DFT results

hexagonal CrSi2, uniaxial [0001] strain of +2.4%, laterally clamped / DFT-r2SCAN / theoretical lowest direct bandgap: 0.820 eV; vs experiment: unstrained CrSi2 (P6222): smallest direct gap = 0.67 eV (optical absorption)
MgTe (space group F-43m) / DFT-PBE / compression modulus: 34 GPa
MgAl4GeN6 (space group Cm) / PET-OMAD-S (machine-learned potential) / softest optical mode frequency at q = 0 (negative if unstable): 199.7 cm^-1
TaSi5C2Ge4 (space group Pm) / PET-MAD-S 1.6 (machine-learned potential) / ΔEf: 0.26 eV atom⁻¹
strontium magnesium tantalum nitride SrMgTa2N4 (space group I-4m2) / DFT-PBE / V/N: 12.1 Å³/atom
intermetallic Mn2HgSn (space group Pmmm) / PET-OMat-S (machine-learned potential) (remark: not the ground state; without LO-TO splitting) / highest-frequency Γ mode without LO–TO splitting: 188 cm^-1
intermetallic Ni2Al5 (space group R-3m), biaxially strained by -0.8% in the (0001) plane / EAM (force field) / V/N: 13.7 Å³/atom
GeBiSbTe4, sheet, +4.8% biaxial strain in its plane / DFT-PBE / average nearest-neighbour interatomic distance: 3.038 Å / vertical distance between the top and bottom atoms: 10.78 Å / shortest Ge–X distance (X in the first shell): 2.889 Å / longest Ge–X distance (X = first-shell neighbor): 2.928 Å
NaH4GaO4 (space group P2/m) / PBE+D3 (remark: doubtful) / reciprocal of the direction-averaged inverse hole effective mass: 1.515 m_e
SrY2CoO5 (space group Immm) / PET-OMat-S (machine-learned potential) (remark: without LO-TO splitting) / highest-frequency Γ mode without LO–TO splitting: 783 cm^-1
rock-salt LaP (space group Fm-3m), sheared by +3.6% between the [110] and [001] axes / PBE+D3 / theoretical bandgap energy: 0.00 eV
scandium zinc oxide Sc2ZnO4 (space group R3m) / DFT-PBE / reciprocal of the direction-averaged inverse hole effective mass: 1.033 m_e
strontium zirconium oxide SrZrO3 (space group Pnma), +1.5% [010] uniaxial strain / DFT-PBEsol (remark: doubtful) / reciprocal of the direction-averaged inverse hole effective mass: 4.996 m_e
B3AlP2As2 (space group R3m) / GFN1-xTB (tight binding) (remark: without LO-TO splitting) / highest-frequency Γ mode without LO–TO splitting: 731 cm^-1
intermetallic YPb3 (space group Pm-3m) / AM05 / V/N: 27.9 Å³/atom; vs experiment: volume = 28.05 Å³/atom (diffraction)
lead aluminum tin oxide PbAl2SnO6 (space group R32) / RPBE (remark: doubtful: it includes the strain energy of another functional's geometry) / ΔEf: -1.72 eV atom⁻¹